Calculations on Sc3TaCo4 (Im-3m) with PBE yield a maximum local magnetic moment of 0.81 μB, a saturation magnetic polarisation J_s of 0.21 T, an unsigned degree of spin polarisation at E_F of 62 % and a ferromagnetic stabilization energy relative to the lowest competing magnetic order of 34 meV per magnetic atom.
Calculations on Y2MnFe2Si5 (P4/mnc, #128) with PBEsol yield a maximum local magnetic moment of 1.20 μB, a saturation magnetic polarisation J_s of 0.09 T, an unsigned degree of spin polarisation at E_F of 17 % and a ferromagnetic stabilization energy relative to the lowest competing magnetic order of 8 meV per magnetic atom.
With PBE, we obtain for Eu2RuRhSi2 (P-4m2, #115) a maximum local magnetic moment of 6.80 μB, a saturation magnetic polarisation J_s of 1.35 T, an unsigned degree of spin polarisation at E_F of 49 % and a ferromagnetic stabilization energy relative to the lowest competing magnetic order of 33 meV per magnetic atom.
Calculations on BaFe2N3 (Cmc21, #36) with r²SCAN (remark: the magnetic order is undecided) yield a maximum local magnetic moment of 3.02 μB, a saturation magnetic polarisation J_s of 0.14 T, an unsigned degree of spin polarisation at E_F of 78 % and a ferromagnetic stabilization energy relative to the lowest competing magnetic order of -440 meV per magnetic atom.
With r²SCAN, we obtain for La8Ni5Al3I3 (P-6m2, #187) a maximum local magnetic moment of 0.12 μB, a saturation magnetic polarisation J_s of 0.01 T, an unsigned degree of spin polarisation at E_F of 17 % and a ferromagnetic stabilization energy relative to the lowest competing magnetic order of 11 meV per magnetic atom.
Calculations on AlZrSe3 (P21/c, #14) with r²SCAN yield a maximum local magnetic moment of 0.23 μB, a saturation magnetic polarisation J_s of 0.00 T, an unsigned degree of spin polarisation at E_F of 0.0 % and a ferromagnetic stabilization energy relative to the lowest competing magnetic order of -11.3 meV per magnetic atom.
Calculations on Cs2MnP2 (Ibam, #72) with PBE yield a maximum local magnetic moment of 1.69 μB, a saturation magnetic polarisation J_s of 0.03 T, an unsigned degree of spin polarisation at E_F of 31 % and a ferromagnetic stabilization energy relative to the lowest competing magnetic order of -26 meV per magnetic atom.
With r²SCAN, we obtain for NaCo3CrS5 (Cm) a maximum local magnetic moment of 2.78 μB, a saturation magnetic polarisation J_s of 0.00 T and a ferromagnetic stabilization energy relative to the lowest competing magnetic order of -117 meV per magnetic atom.
Calculations on InCrF5 (P-1, #2) with r²SCAN+U+rVV10 (remark: the magnetic order is undecided) yield a maximum local magnetic moment of 3.03 μB, a saturation magnetic polarisation J_s of 0.00 T and a ferromagnetic stabilization energy relative to the lowest competing magnetic order of 0.0 meV per magnetic atom.
Calculations on Ni7O8 (P-3m1, #164) with r²SCAN+U (remark: the magnetic order is undecided) yield a maximum local magnetic moment of 1.87 μB, a saturation magnetic polarisation J_s of 0.22 T, an unsigned degree of spin polarisation at E_F of 100 % and a ferromagnetic stabilization energy relative to the lowest competing magnetic order of -60 meV per magnetic atom.
Calculations on RbNi4O8 (P21/m, #11) with r²SCAN+rVV10 (remark: the magnetic order is undecided) yield a maximum local magnetic moment of 0.79 μB and a saturation magnetic polarisation J_s of 0.08 T.
With r²SCAN, we obtain for SrFe2Si2 (I4/mmm, #139) a maximum local magnetic moment of 2.12 μB, a saturation magnetic polarisation J_s of 0.00 T, an unsigned degree of spin polarisation at E_F of 0.0 % and a ferromagnetic stabilization energy relative to the lowest competing magnetic order of -32 meV per magnetic atom.
With r²SCAN+U, we obtain for Cs3Co2Fe2O8 (P1, #1) a maximum local magnetic moment of 3.56 μB, a saturation magnetic polarisation J_s of 0.04 T and a ferromagnetic stabilization energy relative to the lowest competing magnetic order of -473 meV per magnetic atom.
Calculations on Mo2O3 (Fddd, #70) with r²SCAN+U yield a maximum local magnetic moment of 1.73 μB and a saturation magnetic polarisation J_s of 0.00 T.
With r²SCAN+U, we obtain for K2Fe3O6 (P-1, #2) a maximum local magnetic moment of 3.95 μB, a saturation magnetic polarisation J_s of 0.32 T and a ferromagnetic stabilization energy relative to the lowest competing magnetic order of -5.9 meV per magnetic atom.
With r²SCAN+U, we obtain for Cu3CrF12 (R-3c, #167) a maximum local magnetic moment of 1.63 μB and a saturation magnetic polarisation J_s of 0.46 T.
Calculations on Na2NiSn2O6 (C2/m, #12) with r²SCAN+U (remark: the magnetic order is undecided) yield a maximum local magnetic moment of 1.69 μB, a saturation magnetic polarisation J_s of 0.17 T and a ferromagnetic stabilization energy relative to the lowest competing magnetic order of 0.0 meV per magnetic atom.
Calculations on ReF6 (I4/m, #87) with r²SCAN (remark: the magnetic order is undecided) yield a maximum local magnetic moment of 0.43 μB, a saturation magnetic polarisation J_s of 0.10 T and a ferromagnetic stabilization energy relative to the lowest competing magnetic order of 0.0 meV per magnetic atom.
With r²SCAN+rVV10, we obtain for RuCl2F2 (P21/c, #14) (remark: the magnetic order is undecided) a maximum local magnetic moment of 1.06 μB, a saturation magnetic polarisation J_s of 0.00 T and a ferromagnetic stabilization energy relative to the lowest competing magnetic order of -1 meV per magnetic atom.
With HSE06, we obtain for PbFeO(BO3) (Pnma, #62) a maximum local magnetic moment of 3.82 μB, a saturation magnetic polarisation J_s of 0.00 T and a ferromagnetic stabilization energy relative to the lowest competing magnetic order of -172 meV per magnetic atom.
Calculations on TlVBr3 (P63/mmc) with r²SCAN+U yield a maximum local magnetic moment of 2.54 μB, a saturation magnetic polarisation J_s of 0.00 T and a ferromagnetic stabilization energy relative to the lowest competing magnetic order of -85 meV per magnetic atom.
Calculations on Li3Mn4Co5Ge4 (P-43m, #215) with PBE yield a maximum local magnetic moment of 2.99 μB, a saturation magnetic polarisation J_s of 0.89 T, an unsigned degree of spin polarisation at E_F of 29 % and a ferromagnetic stabilization energy relative to the lowest competing magnetic order of 79 meV per magnetic atom.
Calculations on double perovskite Ca2NiWO6 with r²SCAN+U yield a maximum local magnetic moment of 1.71 μB, a saturation magnetic polarisation J_s of 0.00 T and a ferromagnetic stabilization energy relative to the lowest competing magnetic order of -10 meV per magnetic atom. When it is measured, the ordered moment is 1.94 μB (for Ni, 10 K, neutron powder diffraction).
With PBE, we obtain for YUO4 (R-3m, #166) a maximum local magnetic moment of 0.87 μB, a saturation magnetic polarisation J_s of 0.15 T, an unsigned degree of spin polarisation at E_F of 100 % and a ferromagnetic stabilization energy relative to the lowest competing magnetic order of 0.0 meV per magnetic atom.
Calculations on K3NiSbO5 (C2/m) with r²SCAN (remark: the magnetic order is undecided) yield a maximum local magnetic moment of 1.65 μB, a saturation magnetic polarisation J_s of 0.17 T and a ferromagnetic stabilization energy relative to the lowest competing magnetic order of 0.0 meV per magnetic atom.
Calculations on CdFeO3 (P-1, #2) with r²SCAN+U yield a maximum local magnetic moment of 3.30 μB, a saturation magnetic polarisation J_s of 0.00 T and a ferromagnetic stabilization energy relative to the lowest competing magnetic order of -57.3 meV per magnetic atom.
With r²SCAN, we obtain for MgMn2As2 (Cm, #8) a maximum local magnetic moment of 4.29 μB, a saturation magnetic polarisation J_s of 0.00 T and a ferromagnetic stabilization energy relative to the lowest competing magnetic order of -193 meV per magnetic atom.
Calculations on Mn(BF4)F2 (P21, #4) with r²SCAN+U+rVV10 (remark: the magnetic order is undecided) yield a maximum local magnetic moment of 3.17 μB, a saturation magnetic polarisation J_s of 0.52 T and a ferromagnetic stabilization energy relative to the lowest competing magnetic order of 0.0 meV per magnetic atom.
Calculations on BaNpO3 (Pnma, #62) with PBE yield a maximum local magnetic moment of 2.58 μB, a saturation magnetic polarisation J_s of 0.41 T, an unsigned degree of spin polarisation at E_F of 100 % and a ferromagnetic stabilization energy relative to the lowest competing magnetic order of 28 meV per magnetic atom.
With PBE, we obtain for Zr4Ti2Zn9Al3 (R-3m, #166) a maximum local magnetic moment of 0.82 μB, a saturation magnetic polarisation J_s of 0.15 T, an unsigned degree of spin polarisation at E_F of 33 % and a ferromagnetic stabilization energy relative to the lowest competing magnetic order of 2 meV per magnetic atom.
With r²SCAN, we obtain for MnCr2Te2Se2 (R3m, #160) a maximum local magnetic moment of 4.31 μB, a saturation magnetic polarisation J_s of 0.75 T and a ferromagnetic stabilization energy relative to the lowest competing magnetic order of 7 meV per magnetic atom.
Calculations on CuNi4O5 (C2, #5) with r²SCAN yield a maximum local magnetic moment of 1.57 μB and a saturation magnetic polarisation J_s of 0.00 T.